Compound; Symmetry; Case; Functional; Remark; Result; experiment
triclinic Na15Ba12MoAs16; P1; -; r2SCANh; -; "density ρ 4.29 g/cc; energy relative to competing phases 48 meV per atom"; -
hexagonal Sc4SbTe3; P6_3/mmc; -; DFT-r2SCAN; -; "density ρ 5.53 g/cc; energy relative to competing phases -3 meV per atom; crystal binding energy relative to isolated atoms 4.49 eV/atom; total DOS at the Fermi energy 0.49 per eV per atom"; -
tetragonal TaNb4W4; I4/mmm; (301) surface plane; DFT-r2SCAN; -; surface energy γ 2.82 J/m2; -
BeHfTe; Cmcm; (010) surface, slab: large; RPBE; -; "H adsorption energy (RPBE) 0.03 eV; DFT-RPBE OOH adsorption energy 4.514 eV; ΔE_H* − ΔE_OOH* from RPBE -4.49 eV"; -
rhombohedral Ge3Te4; R-3m; (0001) surface plane, slab: large; the study of adsorption in HSE06+D4 (starting from r2SCAN+rVV10's structures); -; CO adsorption energy (HSE06+D4) -0.12 eV; -
orthorhombic BaErCuS3; Cmcm; -; r2SCAN+rVV10; -; "density ρ 5.74 g/cc; energy relative to competing phases -74 meV per atom"; -
orthorhombic BaY2Se4; Pnma; -; DFT-r2SCAN; -; volume per atom 29.1 Å3/atom; -
tetragonal BaMgPF; P4/nmm; -; PBE0; -; computed Eg 3.13 eV; -
α-thorium disilicide; -; elements: metals; DFT-PBEsol; -; formation energy E_f of the most favorable swap defect between two different elements 5.52 eV; -
tetragonal MgGa2SiN4; I-42m; (110) surface plane; band alignment in G0W0 (on r2SCAN's bands); from the mean of two faces 0.9 eV apart; "ionisation energy of the most stable surface (G₀W₀) 7.27 eV; G0W0 electron affinity 2.61 eV"; -
tetragonal Ba16Hf7WO32; P4/mmm; -; DFT-PBEsol; -; volume per atom 16.3 Å3/atom; -
cubic Co4Al3Si; Im-3m; -; DFT-r2SCAN; -; net spin moment 0.00 μB per atom; -
tetragonal Mo5As4; I4/m; -; DFT-r2SCAN; -; volume per atom 17.0 Å3/atom; -
tetragonal MnNi6Zn; P4/mmm; -; DFT-r2SCAN; -; formation energy E_f of the most favorable swap defect between two different elements 0.11 eV; -
orthorhombic HfNb2Mo; Immm; -; DFT-r2SCAN; -; K0 167 GPa; -
monoclinic yttrium molybdate (Y2Mo3O12); C2/c; (010) surface plane; the study of adsorption in HSE06 (starting from r2SCAN's structures); -; hybrid-DFT (HSE06) adsorption energy for *H -0.28 eV; -
orthorhombic Li4Ti7O16; Pnnm; -; r2SCAN+U; -; "density ρ 3.55 g/cc; energy relative to competing phases 17 meV per atom"; -
Cs3Mg2Cl7; I4/mmm; -; r2SCAN+rVV10; -; volume per atom 28.5 Å3/atom; volume 27.95 Å³/atom (diffraction)
orthorhombic HgInPSe; Pmn2_1; -; r2SCAN+rVV10; -; volume per atom 26.9 Å3/atom; -
orthorhombic LaYTe3; Pnma; -; a search for surface states (r2SCAN); "may differ on a face or cut of like energy; a narrow gap among heavy atoms, without spin-orbit coupling"; "computed portion of the bandgap spanned by surface states 0.00 eV; computed extent of occupied surface states into the band gap 0.00 eV; computed extent of unoccupied surface states into the band gap 0.00 eV"; -
tetragonal cobalt distannide (CoSn2); I4/mcm; -; DFT-r2SCAN; -; "elongation of the equilibrium crystal habit 1; flatness of the equilibrium crystal habit 1.053; weighted surface energy of the Wulff shape 0.74 J/m2; energy of formation of a 5 nm nanocrystal 0.220 eV/atom"; -
tetragonal Al2GeTe; I-42d; -; DFT-r2SCAN; -; formation energy E_f of the most favorable swap defect between two different elements 0.75 eV; -
orthorhombic copper germanium telluride (Cu2GeTe3); Imm2; -; DFT-r2SCAN; -; volume per atom 26.8 Å3/atom; -
Ti2In2N; R-3m; (0001) surface; RPBE; -; "H adsorption energy (RPBE) 0.25 eV; DFT-RPBE OH adsorption energy -0.001 eV; ΔE_H* − ΔE_OH* from RPBE 0.26 eV"; -